DFT results

Within r2SCAN meta-GGA, HfNbN₂ (space group No. 187) (lattice parameters set to HfWN₂ values) is found to have a DOS near EF (about ±0.2 eV) of 0.417 states/eV per atom, an average electron speed at the Fermi level of 3.739 10⁵ m/s, a ħω_p (directional average) of 3.914 eV, a free-carrier plasma energy in the ab plane of 4.397 eV, an intraband plasma energy for polarisation parallel to the c axis of 2.699 eV and a product of resistivity and electron mean free path, averaged over directions of 13.11 10⁻¹⁶ Ω m².
ScGaN2 (space group P3m1) (+2% biaxial strain in the (0001) plane) was studied in r2SCAN meta-GGA, where its CBM effective mass equals 0.20 m_0.
Within DFT (PBEsol), cooperite (platinous sulfide) ((001) in-plane biaxial strain of -4.5%) is found to have a strain energy of 37.54 meV/atom and a mean biaxial stress (tension positive) of -7.345 GPa.
Ti2PtAl (space group P4/mmm) was studied in DFT (PBE), where its calculated VBM–CBM gap equals 0.00 eV.
hcp Ag (space group P63/mmc) was studied in r2SCAN meta-GGA, where its ρ equals 10.35 g/cm3, its lattice parameter a equals 2.890 Å, its cell parameter along the c axis equals 4.786 Å and its average Ag-site bond length (12 nearest neighbors) equals 2.904 Å. Experimentally, Ag (P63/mmc) has a = 2.93, c = 4.79 Å (diffraction). Experimentally, Ag (Fm-3m) has a density of 10520 kg/m³ (approximate).
B1 titanium(IV) carbide ((001) in-plane biaxial strain of +1.6%) was studied in DFT (PBEsol), where its calculated VBM–CBM gap equals 0.00 eV.
Within r2SCAN meta-GGA, epsilon-titanium(II) hydride (2.5 GPa) is found to have a room-temperature resistivity of 20.8 μΩ·cm. Experimentally, TiH2 (Fm-3m) at ambient pressure has a resistivity of 71 μΩ cm (polycrystal, 298 K, AC impedance at 10 Hz).
Within DFT (PBE), NbWMo2 (space group Fm-3m) is found to have a wavenumber of the lowest-lying optical phonon at the Brillouin zone centre (negative if imaginary) of 181.7 cm^-1.